Task: estimate the LDA result for tetragonal Si2TiV [P4/mmm, #123] (remark: without LO-TO splitting).
Answer: highest Γ-point phonon frequency 452 1/cm

Task: estimate the PBEsol result for hexagonal AgCl [P63mc, #186].
Answer: Debye temperature from elastic constants 83.16 K
Experiment gives AgCl (Fm-3m) a Debye temperature of 180 K (calorimetric, fit at T near theta/2).

Task: estimate the r²SCAN result for zinc-blende Si0.5Ge0.5 (-2.4% biaxial strain in the (001) plane).
Answer: elastic strain energy 13.51 meV/atom and mean in-plane stress σ∥ (positive = tensile) -4.320 GPa

Q: What does Tersoff (force field) give for 3C-CSi [F-43m, #216] (-0.5% biaxial strain in the (001) plane)?
A: The atomic volume is 10 A^3/atom.
Experimentally, unstrained CSi (F-43m) has a volume of 10.35 Å³/atom (diffraction).